How well do first-principles methods describe Na7Al(CO3)2(HCO3)2F4 (P-1)?

Density: calculated: r2SCAN meta-GGA 2.6 g/cm³ | measured: 2.55 g/cm³ (barentsite, calculated from X-ray cell)
Volume: calculated: r2SCAN meta-GGA 10.78 Å³/atom | measured: 10.98 Å³/atom (diffraction)